Simulation summary

Formula; Symmetry; System; observed; Method; Remark; Result
Ti4InGeC2; P-6m2; (11-20) surface, 7.7 Å film; -; DFT-r2SCAN; -; work function φ 3.4 eV
Cu₂YO₄; No. 15; phosphorus incorporated on the oxygen sublattice, 1 in 16; -; DFT-PBEsol; doubtful: it relaxed to a cell whose proportions differ from the given one's by over 8%; "electronic DOS in a window of about ±0.4 eV centered on the Fermi energy 0.339 states/eV per atom; electron spin polarization in an energy window around E_F 11.60 %; total spin moment m_s of the cell 2.569 μB; largest local magnetic moment (spin contribution) 0.454 μB"
α-cristobalite GeO2; P41212; -; -; DFT-r2SCAN; -; conduction-band effective mass 0.45 mₑ
delafossite InCuO₂; -; calcium incorporated on the indium sublattice, 1 in 7; -; optB86b-vdW; doubtful: it includes the strain energy of another functional's geometry; substitution energy E_sub -2.6 eV
L12 Ni₃Si; -; (311) facet, 6.3 Å film; -; DFT-PBEsol; -; electronic DOS in a window of about ±0.2 eV centered on the Fermi energy 0.949 states/eV per atom
AgPS; Pnma; -; -; HISS; -; theoretical energy band gap 1.2 eV
GaRuY; No. 187; neutral yttrium antisite on the gallium site, 36-atom cell, from the pure elements; -; MACE-MPA-0 (machine-learned potential); -; defect formation enthalpy ΔH_f 1.0 eV
HgAg₂SI₂; No. 36; (100) facet, 13.6 Å film; -; DFT-HSE06; -; surface energy 0.1 J/m^2
HfSn3S5Se3; Pm; -; -; HSE06+D3(BJ); -; "theoretical width of the largest electronic gap close to E_F 1.025 eV; theoretical ε(lowest unoccupied) − ε(highest occupied) 1.025 eV"
PtSc; -; (110) film, about 14 Å thick, with Pd for the outermost Pt; -; GAM; -; work function φ 3.5 eV
Cu₂I₃; No. 9; (010) facet, 12.3 Å film; -; SevenNet-0 (machine-learned potential); -; surface energy 0.1 J/m^2
CoTi₃Zr₃Se₂; No. 157; neutral vacancy on the selenium sublattice, 27-atom cell, from the pure elements; -; DFT-r2SCAN; -; defect formation enthalpy ΔH_f 4.8 eV
α-P₃N₅; No. 15; selenium incorporated on the nitrogen sublattice (site 2 of 3), 1 in 20; P3N5 (amorphous): optical gap 5.1 eV (film, approximate value); DFT (LDA); doubtful: the moment doesn't fit the electron count, so bands are partly filled on this k-mesh; "theoretical width of the largest electronic gap close to E_F 1.590 eV; theoretical ε(lowest unoccupied) − ε(highest occupied) 0.000 eV"
CaC2-type BaO₂; -; scandium incorporated on the barium sublattice, 12.5% Sc; -; DFT-HSE06; -; "unit cell dimension a 3.763 Å; lattice parameter c 6.921 Å; mean dopant-site bond length (CN = 10) 2.543 Å; volume change per atom -1.331 %"
FeNi; No. 129; -; Fe0.5Ni0.5 (alloy, Fm-3m): ordered moment 2.54 μB (single crystal, for Fe, 300 K, disordered, neutron scattering); vdW-DF-cx; -; "electronic DOS in a window of about ±0.2 eV centered on the Fermi energy 0.960 states/eV per atom; avg. Fermi velocity v_F 2.982 10⁵ m/s; electron spin polarization in an energy window around E_F -25.37 %; largest local magnetic moment (spin contribution) 2.384 μB"
ordered Cd₀.₇₅Zn₀.₂₅S₀.₂₅Se₀.₇₅; No. 156; bismuth incorporated on the selenium sublattice (site 2 of 3), 1 in 12; -; DFT (LDA); doubtful: the moment doesn't fit the electron count, so bands are partly filled on this k-mesh; "total spin moment m_s of the cell 0.664 μB; largest local magnetic moment (spin contribution) 0.333 μB"
MnKF₄; No. 14; (010) facet, 3.8 Å film; -; DFT-HSE06; -; CBM depth below vacuum 4.0 eV
ordered W₀.₂Mo₀.₈Ge₂; No. 69; -; -; DFT-PBEsol; -; average volume per atom 15 A^3/atom
BiSnAu₂; No. 187; (11-20) facet, 4.5 Å film; -; DFT-PBEsol; -; electronic DOS in a window of about ±0.2 eV centered on the Fermi energy 0.425 states/eV per atom
ZnO₂; No. 205; aluminum incorporated on the zinc sublattice, 1 in 16; -; DFT-r2SCAN; -; "total spin moment m_s of the cell 1 μB; largest local magnetic moment (spin contribution) 0.060 μB"
ordered Hg₀.₂Mg₀.₄Zn₀.₄Se₀.₂Te₀.₈; No. 8; -; -; PET-OMat-S (machine-learned potential); -; formation energy -0.6 eV atom⁻¹
La2PtPd2; Immm; (010) surface, 13.3 Å film; -; DFT (LDA); doubtful: it includes the strain energy of another functional's geometry; surface energy 1.2 J/m^2
HgSnCs₂Br₆; No. 225; indium incorporated on the tin sublattice, 1 in 4; -; DFT-r2SCAN; doubtful: the k-mesh, or the interpolation on it, may be too coarse; substitution energy E_sub -0.7 eV
Ag₅Pt₃; No. 123; -; -; EAM (force field); -; average volume per atom 16 A^3/atom
Zn2GeSiN4; I-42m; -; -; DFT-HSE06; -; "unit cell dimension a 4.307 Å; lattice parameter c 9.251 Å"
VTa₂TiSi₈; No. 5; neutral vacancy on the tantalum sublattice, 36-atom cell; -; DFT-PBEsol; -; electronic DOS in a window of about ±0.4 eV centered on the Fermi energy 0.421 states/eV per atom
RhBi2; P21/c; (010) surface, 13.6 Å film; -; EV93; -; work function φ 3.7 eV
YZnAsO; R-3m; neutral Y vacancy, 32-atom cell; undoped YZnAsO (P4/nmm): band gap 1.9 eV (optical); DFT-HSE06; -; "theoretical width of the largest electronic gap close to E_F 1.741 eV; theoretical ε(lowest unoccupied) − ε(highest occupied) 0.000 eV"
Al₂In₃N₄As; No. 160; (11-20) facet, 3.5 Å film; -; r2SCAN+SOC; -; VBM depth below vacuum 5.7 eV
MnTiO₄; No. 14; neutral titanium antisite on the manganese site, 36-atom cell; -; DFT-PBEsol; -; "theoretical width of the largest electronic gap close to E_F 0.606 eV; theoretical ε(lowest unoccupied) − ε(highest occupied) 0.606 eV"
ScSe₂; No. 12; (001) facet, 10.4 Å film; -; DFT-r2SCAN; -; surface energy 0.4 J/m^2
SrAl2Te4; P4/nbm; -; -; DFT (LDA); -; theoretical energy band gap 1.5 eV